Simulation summary

Task: estimate the PBEsol result for CrRh₃ (space group Pm3̄m) (spins tetrahedral).
Answer: cell length a 3.739 Å, mass density 11.46 g/cm3 and average nearest-neighbour interatomic distance 2.644 Å

Q: What does PBEsol give for LaLuAl₂O₆ (space group P3̄m1)?
A: The volume per atom is 12 Å3/atom.

Q: What does HSE06 give for Fe₂Ga₂S₅ (space group P6₃/mmc)?
A: The theoretical lowest direct band-gap energy E_dir is 2.422 eV.

Q: What does WC give for TaFeGa₅ (space group P4/mmm)?
A: The electronic density of states near the Fermi level (within about 0.2 eV) is 0.525 states/eV per atom.

Task: estimate the EAM (force field) result for Fe7Pt (space group I4/mmm).
Answer: G_Hill 88.55 GPa, modulus of elasticity (Hill average) 232.1 GPa, second-order elastic constant C11 354.0 GPa, second-order elastic constant C12 94.25 GPa, second-order elastic constant C13 169.2 GPa and second-order elastic constant C33 265.6 GPa

Task: estimate the PET-OMat-S (machine-learned potential) result for Mo₂IrNiSi₂ (space group F4̄3m) (remark: without LO-TO splitting).
Answer: ω_max(Γ) 336 cm^-1

Q: What does r2SCAN+rVV10 give for PbSnZnSe₃ (space group I4mm) (at 3 GPa)?
A: The volume per atom is 24 Å3/atom.

Q: What does HSE06+D3(BJ) give for Sn₃SSe₃Te₂ (space group P3m1) (remark: doubtful: it includes the strain energy of another functional's geometry)?
A: The E_f is -0.3 eV per atom.

Q: What does PBEsol+DMFT give for CoPtAl2 (space group P21)?
A: The largest long-lived d-shell local moment in the paramagnetic state is 0.415 Bohr magnetons, the largest equal-time local magnetic moment of any d shell is 1.386 Bohr magnetons and the quasiparticle mass renormalisation is 1.573.

Q: What does PBEsol give for A15 Nb3Ge (space group Pm-3n) (-1% biaxial strain in the (111) plane)?
A: The theoretical bandgap is 0.0 eV.
Measurements on unstrained Nb3Ge (Pm-3n) find a band gap of 0 eV (a metal, no gap).

Q: What does optB88-vdW give for TaTe₃Se (space group Ama2)?
A: The volume per atom is 29 Å3/atom.

Q: What does MACE-MPA-0 (machine-learned potential) give for RhCu₅Ir₃ (space group Imm2) (remark: without LO-TO splitting)?
A: The ω_max(Γ) is 199 cm^-1.

Q: What does PBEsol+DMFT give for B2 FeSi?
A: The largest long-lived d-shell local moment in the paramagnetic state is 0.092 Bohr magnetons, the largest equal-time local magnetic moment of any d shell is 1.552 Bohr magnetons and the quasiparticle mass renormalisation is 1.291.

Q: What does HSE06 give for Pb₂ScBiO₆ (space group R3̄) (+1.5% uniaxial strain along [0001], other dimensions held)?
A: The average nearest-neighbour interatomic distance is 2.194 Å, the d_min(Sc–first shell) is 2.120 Å and the maximum first-shell Sc–neighbour separation r_max is 2.120 Å.

Q: What does r2SCAN+D3(BJ) give for C₁₂H₁₀Br₂ZnN₂O₄ (space group P1̄) (on the lattice of C12H10Cl2ZnN2O4)?
A: The reciprocal of the direction-averaged inverse hole effective mass is 0.876 mₑ.

Q: What does PBEsol give for Fe6Co2Pt3Ni (space group Amm2) (+0.75% biaxial strain in the (100) plane)?
A: The cell length a is 3.513 Å, the b is 5.286 Å, the c is 15.78 Å, the mass density is 12.44 g/cm3, the average nearest-neighbour interatomic distance is 2.495 Å and the d_min(Fe–first shell) is 2.413 Å.

Task: estimate the LDA result for L12 PtNi3 (space group Pm-3m) (spins ferromagnetic).
Answer: net magnetization 0.5 Bohr magnetons per atom
When PtNi3 (Cu3Au type, Pm-3m) is measured, the saturation moment per atom is 0.415 μB (0 K, ordered state).

Q: What does optB86b-vdW give for FeMn₂PtNi₄ (space group Pmmm) (remark: not the ground state)?
A: The net magnetization is 1.5 Bohr magnetons per atom.

Task: estimate the GAM result for InSbSe₂ (space group P4/mmm).
Answer: volume per atom 29 Å3/atom

Task: estimate the CHGNet 0.3.0 (machine-learned potential) result for Sr3Ru2O7 (space group I4/mmm) (+3.6% shear strain between [110] and [001]).
Answer: E(ε) − E(0) 1.814 meV atom⁻¹ and stress in shear 1.250 GPa

Q: What does HSE06 give for Mg₂SnSiN₄ (space group I4̄2m) (at 1.5 GPa)?
A: The volume change is -0.869 %.

Q: What does WC give for Cs₄MgAs₂ (space group R3̄m) (remark: doubtful: it includes the strain energy of another functional's geometry)?
A: The E_f is -0.4 eV per atom.

Task: estimate the HSE06+BSE result for C₇H₉N (space group Fdd2).
Answer: exciton binding energy (lowest direct state) 2.748 eV, lowest bright exciton energy 3.810 eV and index of refraction at 589 nm (excitons included) 1.756

Task: estimate the HSE06 result for CsZnP (space group P6̄m2) (-1.6% uniaxial strain along [1-100]).
Answer: electron band mass 0.22 mₑ

Task: estimate the HSE06 result for WMoTe₄ (space group Amm2) (remark: doubtful: it includes the strain energy of another functional's geometry).
Answer: E_f -0.2 eV per atom

Task: estimate the rMS-RPBEl result for Cu₆SnGe (space group P4/mmm) (remark: doubtful: it includes the strain energy of another functional's geometry).
Answer: E_f 0.0 eV per atom

Task: estimate the LDA result for RhSn2 (space group Pnma).
Answer: electronic density of states near the Fermi level (within about 0.4 eV) 0.481 states/eV per atom

Q: What does r2SCAN+D3(BJ) give for C12H4Sb2Se2 (space group P-1)?
A: The mass density is 3.315 g/cm3, the average nearest-neighbour interatomic distance is 1.390 Å, the cell length a is 3.442 Å, the b is 9.511 Å, the c is 17.55 Å and the avg. 1NN shell distance (Sb site) is 2.085 Å.

Q: What does r²SCAN give for Hf2PdSb3 (space group P-4m2)?
A: The volume per atom is 22 Å3/atom.

Q: What does PBEsol+D3(BJ) give for GaAlPAs (space group P3m1) (+3% biaxial strain in the (0001) plane, other dimensions held)?
A: The theoretical lowest direct band-gap energy E_dir is 0.821 eV.

Task: estimate the HSE06 result for TlNaBi₂Ti₄O₁₂ (space group Amm2).
Answer: mass density 6.314 g/cm3, average nearest-neighbour interatomic distance 1.951 Å, cell length a 7.563 Å, b 7.534 Å, c 9.498 Å and ⟨d⟩ from the Tl site to its 12 NNs 2.991 Å

Task: estimate the r²SCAN result for In₂Ge₂O₇ (space group P4₃2₁2) (on the lattice of Y2Ge2O7) (remark: without LO-TO splitting).
Answer: ω_max(Γ) 857 cm^-1